Calculated properties

Compound  Symmetry  Case  Functional  Remark  Result  experiment
WMoS4  C2/m  2D slab, 1L  PBE0@PBE  -  calculated VBM–CBM gap 3.03 eV  WMoS4 (alloy, P63/mmc): optical gap = 1.87 eV (1 layer, reflectance contrast at room temperature)
Ga2AlP2As  P3m1  -  SevenNet-0 (machine-learned potential)  -  elastic modulus C44 27.74 GPa  -
In2Ga2AlAs5  R3m  (11-20) facet, 4.1-Å-thick slab  r²SCAN+D3(BJ)-ATM  doubtful: it includes the strain energy of another functional's geometry  E_surf 0.61 J/m2  -
Pt2Co3Ni3  C2/m  -  LDA (VWN)  doubtful  net spin moment 0.97 μB per atom  -
ZrTe2  P-3m1  -  DFT-LDA  doubtful: it includes the strain energy of another functional's geometry  formation energy from the elements -0.90 eV per atom  formation enthalpy = -294.1 kJ/mol (powder, 298.15 K, fluorine combustion calorimetry)
Co2NiSi6  Immm  (100) surface, 3.8 Å film  MACE-MPA-0 (machine-learned potential)  -  E_surf 1.52 J/m2  -
Li3Mg2  -  thin (110)-oriented layer, t ≈ 9 Å, outermost Li atoms replaced with Sc  DFT (PBE)  -  ⟨dNN⟩ 2.953 Å; thickness between the outermost atoms 8.223 Å; nearest-neighbour separation between a substitutional atom and the host film 3.050 Å  -
KLaTi2O6  I-42m  (100) facet, 5.5-Å-thick slab  DFT-LDA  -  calculated VBM–CBM gap 2.92 eV  -